Simulation summary

Q: What does PBEsol give for orthorhombic ZrO$_2$ [Pbca, no. 61]?
A: The density is 5.170 g/cm³, the mean distance to the nearest neighbour is 2.051 Å, the lattice constant a is 5.526 Å, the lattice constant b is 9.952 Å, the lattice constant c is 5.757 Å and the mean distance from the Zr site to its 6 nearest neighbours is 2.096 Å.
In experiments on it, a = 10.086, b = 5.261, c = 5.091 Å (powder, time-of-flight neutron diffraction, on the paper's own axes). In experiments on ZrO2 (phase not stated), the density is 6.1 g/cm³ (ceramic, hot isostatically pressed).

Q: What does PBEsol give for orthorhombic HfZrNbN$_3$ [Imm2, no. 44]?
A: The volume is 11.2 Å³ per atom.

Q: What does PBEsol give for trigonal ordered Hg$_{0.25}$Cd$_{0.75}$S$_{0.5}$Se$_{0.5}$ [P3m1, no. 156]?
A: The lattice constant a is 4.226 Å, the lattice constant c is 13.79 Å, the density is 5.916 g/cm³, the mean distance to the nearest neighbour is 2.570 Å, the shortest distance from Hg to its first shell of neighbours is 2.558 Å and the longest distance from Hg to its first shell of neighbours is 2.567 Å.

Task: estimate the PBE result for orthorhombic TlInAsBr [Fmmm, no. 69] (+3% biaxial strain in the (001) plane, other dimensions held).
Answer: calculated band gap 0.00 eV

Q: What does PBE give for B2 ScCd?
A: The volume is 22.1 Å³ per atom.

Q: What does PBEsol give for a sheet of ZrSSe?
A: The calculated band gap is 0.57 eV.

Task: estimate the PBEsol result for Au4BN2Cl [P4/mmm].
Answer: density 11.59 g/cm³, mean distance to the nearest neighbour 1.997 Å, lattice constant a 4.321 Å, lattice constant c 6.614 Å and mean distance from the Au site to its 2 nearest neighbours 2.229 Å

Task: estimate the optB88-vdW result for trigonal TaReS$_3$Te [P3m1, no. 156].
Answer: volume 21.1 Å³ per atom

Q: What does r2SCAN give for monoclinic TiTaC$_2$ [C2/m, no. 12] (+1.5% uniaxial strain along [001])?
A: The lattice constant a is 10.31 Å, the lattice constant b is 3.110 Å, the lattice constant c is 5.473 Å, the density is 9.732 g/cm³, the mean distance to the nearest neighbour is 2.188 Å and the shortest distance from C to its first shell of neighbours is 2.184 Å.

Task: estimate the PBEsol result for rhombohedral Al$_2$CTe [R3m, no. 160] (remark: without LO-TO splitting).
Answer: highest zone-center phonon 686 cm⁻¹

Q: What does PBE give for ferroelectric LiTaO3 [R3c]?
A: The static dielectric constant is 43.4.
When LiTaO3 (R3c) is measured, the static permittivity is 41.

Q: What does WC give for rutile HfO2 [P42/mnm]?
A: The volume is 12.5 Å³ per atom.
Measurements on HfO2 (P21/c) find a volume of 11.53 Å³/atom (diffraction).